Crystal	Symmetry	Case	Theory	Remark	Result	experiment
Zr4C2TeSe	P-6m2	-	N12	-	density of states within about 0.2 eV of the Fermi energy 0.215 states/eV per atom	-
Cd2Zn3Se5	I-4m2	-	r2SCAN meta-GGA	-	lattice parameter a 4.116 angstrom; c lattice constant 29.56 angstrom; volumetric mass density 5.410 g/cm^3; average distance from each atom to its closest neighbor 2.518 angstrom	-
V2Pt2Se7Te	P3m1	ferromagnetic	DFT-LDA	-	net magnetic moment μ 0.18 Bohr magnetons per atom	-
PdO2F5	P1	P = 1.5 GPa	rev-vdW-DF2	-	mean atomic volume 12.1 Å3/atom	-
HgTcF6	C2/m	sheared by +1.12% between the [001] and [010] axes	rev-vdW-DF2	-	strain energy Es -0.022 meV per atom; shear stress -0.029 GPa	-
Au6Cu2Zn	Fmmm	-	DFT (PBEsol)	-	density of states within about 0.2 eV of the Fermi energy 0.312 states/eV per atom	-
kesterite-type CZGeS	-	-	HSE06 hybrid DFT	-	electron effective mass 0.21 m_e	-
Ti2Fe2Ir2SnAl	P-4m2	-	SCAN+rVV10	-	density of states within about 0.2 eV of the Fermi energy 0.333 states/eV per atom; spin polarization ratio near the Fermi energy 95.48 %; largest on-site spin moment 0.957 Bohr magnetons	-
Mg7CuO8	P4/mmm	-	PBEsol+DMFT	-	largest screened d-shell local moment in the paramagnetic phase 0.920 Bohr magnetons; largest instantaneous d-shell magnetic moment 0.960 Bohr magnetons	-
MgCd5S6	C222	-	PET-MAD-S 1.6 (machine-learned potential)	-	mean atomic volume 24.9 Å3/atom	-
Cs2NbVS4	P-6m2	-	DFT-LDA	-	heat of formation -1.40 eV/atom	-
LaCoGe	P4/nmm	-2.25% (001) biaxial strain	r2SCAN meta-GGA	doubtful: it relaxed to a cell whose proportions differ from the given one's by over 8%	mean atomic volume 20.8 Å3/atom	unstrained LaCoGe (P4/nmm): volume 20.60 Å³/atom (diffraction)
MnCuSn	Pnma	-	PET-OMat-S (machine-learned potential)	-	elastic Debye temperature θD 228.7 K	-
VTiCN	R3m	-	PET-OMAD-S (machine-learned potential)	-	mean atomic volume 9.1 Å3/atom	-
FeGaAl	I4mm	-	PET-OMat-S (machine-learned potential)	-	incompressibility 128 GPa	-
La6As3PSe2	C2/m	-	BEEF-vdW	-	heat of formation -1.76 eV/atom	-